Calculated properties

Compound & Symmetry & Case & Functional & Remark & Result & experimental value \\
\hline
InGaAlAs3 & P3m1 & - & PET-OMat-S (machine-learned potential) & - & Hill-averaged shear modulus GH 32.17 GPa; Young's modulus (Voigt–Reuss–Hill average) 81.18 GPa; c11 104.4 GPa; c12 34.56 GPa; c13 29.69 GPa; c33 114.5 GPa & - \\
cubic AlGa₃P₄ & P4̄3m, #215 & +3% (001) biaxial strain, out-of-plane dimension fixed & HSE06@PBE & - & theoretical direct band gap 2.175 eV & - \\
hexagonal magnesium tin nitride (MgSnN₂) & P6̄m2, #187 & - & MACE-MPA-0 (machine-learned potential) & - & lowest optical phonon frequency at Γ (imaginary shown as negative) 181.1 1/cm & - \\
orthorhombic YSc₄GaN₆ & Cmmm, #65 & ε_biax = +1.6% in the (010) plane & r2SCAN & - & E_strain 6.934 meV/atom; mean in-plane stress σ∥ (positive = tensile) 5.687 GPa & - \\
SnGeS2 & P21/m & - & LDA & - & directionally averaged hole effective mass (harmonic mean) 0.460 mₑ & - \\
manganese phosphorus trisulfide (MnPS₃) & - & free-standing 2D crystal & PBE & not the ground state & lattice parameter a 6.086 Å; average nearest-neighbor distance ⟨dNN⟩ 2.165 Å; z_max − z_min of the atomic positions 3.249 Å; shortest bond length from S to its first coordination sphere 2.052 Å; maximum distance from S to its first-shell neighbors 2.052 Å & - \\
tetragonal yttrium oxytelluride (Y₂O₂Te) & I4/mmm, #139 & +2% (001) biaxial strain, out-of-plane dimension fixed & GW (G₀W₀@PBE) & - & theoretical direct band gap 3.224 eV & - \\
cubic MgGa₃ & Pm3̄m, #221 & - & PET-OMat-S (machine-learned potential) & without LO-TO splitting & highest optical phonon frequency at Γ 205 1/cm & - \\
rhombohedral Fe₂Pt₃ & R3̄m, #166 & ε_biax = -1.5% in the (0001) plane & EAM (force field) & - & E_strain 6.876 meV/atom; mean in-plane stress σ∥ (positive = tensile) -5.445 GPa & - \\
tetragonal Hf₂WMoN₄ & P4mm, #99 & - & PET-OMat-S (machine-learned potential) & - & Hill-averaged shear modulus GH 123.4 GPa; Young's modulus (Voigt–Reuss–Hill average) 324.0 GPa; c11 481.4 GPa; c12 275.0 GPa; c13 164.0 GPa; c33 448.8 GPa & - \\
monoclinic AlIn₃N₄ & Cm, #8 & -2.25% (010) biaxial strain, out-of-plane dimension fixed & GFN1-xTB (tight binding) & - & E_strain 9.784 meV/atom; mean in-plane stress σ∥ (positive = tensile) -4.554 GPa & - \\
triclinic Mg₂Co₂ZnO₅ & P1, #1 & - & PBE+U & - & average volume per atom 9.8 Å³ per atom & - \\
MnP-type FeAs & Pnma & +1.2% biaxial strain in the (010) plane & LDA & - & magnetic moment 0.00 μB/atom & - \\
CaIn2 & P63/mmc & -1.2% biaxial strain in the (0001) plane & revTPSS & - & density of electronic states g(E) within roughly 0.2 eV on either side of the Fermi level 0.159 states/eV per atom & - \\
Sr2TiRuO6 & P4/mmm & +1.6% biaxial strain in the (001) plane & PBEsol & doubtful & magnetic moment 0.04 μB/atom & - \\
trigonal Ta₂Mo₄CN₅ & P3m1, #156 & - & PET-OMat-S (machine-learned potential) & - & lowest optical phonon frequency at Γ (imaginary shown as negative) 76.86 1/cm & - \\
orthorhombic germanium difluoride (GeF₂) & P2₁2₁2₁, #19 & under uniaxial strain of +4.5% in the [001] direction & PBE & - & average electron effective mass 1.13 mₑ & - \\
hexagonal Pd₂BiSb & P6̄m2, #187 & - & PET-OMAD-S (machine-learned potential) & - & enthalpy of formation -0.38 eV atom⁻¹ & - \\
CaCuP & P63/mmc & -1.5% biaxial strain in the (0001) plane & r2SCAN & - & lattice parameter a 3.954 Å; length of lattice vector c 7.990 Å; density ρ 4.133 g cm⁻³; average nearest-neighbor distance ⟨dNN⟩ 2.533 Å; shortest bond length from Cu to its first coordination sphere 2.283 Å; maximum distance from Cu to its first-shell neighbors 2.283 Å & unstrained CaCuP (P63/mmc): a = 4.06, c = 7.811 Å (powder XRD) \\
trigonal MoVSeTe₃ & P3m1, #156 & - & r2SCAN+rVV10 & doubtful: it includes the strain energy of another functional's geometry & enthalpy of formation -0.43 eV atom⁻¹ & - \\
rhombohedral KNaI₂ & R3̄m, #166 & - & RPBE & - & lowest optical phonon frequency at Γ (imaginary shown as negative) 39.08 1/cm & - \\
tetragonal RbGaF₄ & I4̄m2, #119 & - & PBE & - & static relative permittivity 6.3 & - \\
cubic SZO & Pm3̄m, #221 & - & PBE & - & ν_VRH 0.255; longitudinal acoustic velocity (polycrystalline average) 7.263 km/s; transverse wave speed cT in a polycrystalline solid 4.165 km/s; Debye temperature from elastic constants 564.2 K & SrZrO3 (Pnma): Poisson's ratio = 0.25 \\
HfVN2 & P-6m2 & - & PBE & - & lowest optical phonon frequency at Γ (imaginary shown as negative) 140.4 1/cm & - \\